Calculated properties

Task: estimate the GW (G0W0 from r2SCAN) result for Na<sub>3</sub>OF in Pnma, #62.
Answer: calculated band gap 4.71 eV

Task: estimate the r2SCAN+rVV10 result for LiGe<sub>3</sub>P<sub>3</sub> in I4/m, #87.
Answer: calculated band gap 1.51 eV

Task: estimate the PBE0 result for Ba<sub>7</sub>Ca<sub>8</sub>CuO<sub>32</sub> in P1, #1.
Answer: calculated band gap 3.08 eV

Q: What does HSE06 hybrid DFT give for Cu7Pd24InS14 in Cm?
A: The calculated band gap is 0.00 eV.

Task: estimate the HSE06 hybrid DFT result for PbMgBaAs<sub>2</sub> in R-3m, #166.
Answer: calculated band gap 0.40 eV

Q: What does HSE06 hybrid DFT give for MgBe4Te5 in Cmc21?
A: The calculated band gap is 2.96 eV.

Task: estimate the HSE06 hybrid DFT result for gallium orthovanadate in C222<sub>1</sub>, #20.
Answer: calculated band gap 4.85 eV

Task: estimate the HSE06 hybrid DFT result for ZrHf<sub>3</sub>Si<sub>4</sub>O<sub>16</sub> in P-4m2, #115.
Answer: calculated band gap 6.56 eV

Task: estimate the HSE06 hybrid DFT result for Tl<sub>2</sub>GeO<sub>3</sub> in P2<sub>1</sub>2<sub>1</sub>2<sub>1</sub>, #19.
Answer: calculated band gap 2.35 eV

Q: What does DD-r2SCANH with spin-orbit coupling give for chalcopyrite LiGaTe2 in I-42d?
A: The calculated band gap is 2.56 eV.
Measurements on it find a band gap of 2.31 eV (chalcopyrite).

Q: What does HSE06 hybrid DFT give for CdMgSi<sub>2</sub>P<sub>4</sub> in I-4, #82?
A: The calculated band gap is 2.11 eV.

Task: estimate the HSE06 hybrid DFT result for Y<sub>2</sub>Ca<sub>9</sub>O<sub>12</sub> in C2/m, #12.
Answer: calculated band gap 5.27 eV

Task: estimate the HSE06 hybrid DFT result for Cu<sub>3</sub>KS<sub>2</sub> in P-3m1, #164.
Answer: calculated band gap 2.35 eV
In the lab, Cu3KS2 (C2/m) shows a band gap of 1.46 eV (powder, UV-vis absorption).

Q: What does r2SCAN meta-GGA give for GaCuBa in C2/m, #12?
A: The calculated band gap is 0.00 eV.

Task: estimate the r2SCAN meta-GGA result for rock salt neodymium(III) nitride (remark: 4f levels left out).
Answer: calculated band gap 0.12 eV

Q: What does r2SCAN+rVV10 give for Sn<sub>6</sub>GaCd<sub>6</sub>Ag<sub>14</sub>GdTe<sub>14</sub>Se<sub>14</sub> in P1, #1?
A: The calculated band gap is 0.15 eV.